Computed values

AgLi2Sb in F-43m; PBE; volume per atom: 18.4 Å³ per atom; vs experiment: volume 17.83 Å³/atom (diffraction)
Y2Ga3 in Fdd2; PBE; theoretical density: 5.92 g/cm³; decomposition energy (negative if stable): 33 meV atom⁻¹; cohesive energy Ec: 3.89 eV per atom; density of states at the Fermi level: 0.71 per eV per atom
Ni2YbGe2 in I4/mmm; r2SCAN; enthalpy of formation: -0.63 eV per atom
Fe3NiLi4O8 in Cm; r2SCAN+U; magnetization M: 0.00 μ_B/atom
PtNiCuS3 in P-4m2; r2SCAN; enthalpy of formation: -0.41 eV per atom
AuMn2 in I4/mmm; PBE; volume per atom: 15.1 Å³ per atom; vs experiment: volume 15.76 Å³/atom (diffraction)
BaLiP7 in Ama2; HSE06; calculated band gap Eg: 2.17 eV
RhTeCl in P6_3/mmc; r2SCAN+rVV10; theoretical density: 5.98 g/cm³; decomposition energy (negative if stable): 29 meV atom⁻¹; cohesive energy Ec: 3.89 eV per atom
InCs5Te4 in I-4; r2SCAN+rVV10; enthalpy of formation: -1.12 eV per atom
OsMnO4 in Cmmm; r2SCAN; enthalpy of formation: -1.54 eV per atom
Zr5Al3B in P63/mcm, compare: mixture; LDA; LDA equilibrium volume: 17.91 Å³ per atom; E_form calculated within the LDA: -0.484 eV per atom
TiCsCl3 in Cmcm; r2SCAN+rVV10; theoretical density: 3.52 g/cm³; decomposition energy (negative if stable): -49 meV atom⁻¹; cohesive energy Ec: 4.07 eV per atom
NbTa2B4 in Immm; PBE; volume per atom: 10.5 Å³ per atom
K3SeS2 in Immm; r2SCAN+rVV10; enthalpy of formation: -1.08 eV per atom
Sn2Ni2Mg in P-3m1; r2SCAN; enthalpy of formation: -0.24 eV per atom
Ba2GeH4 in Fmm2; HSE06; calculated Eg^dir: 1.21 eV; theoretical density: 4.34 g/cm³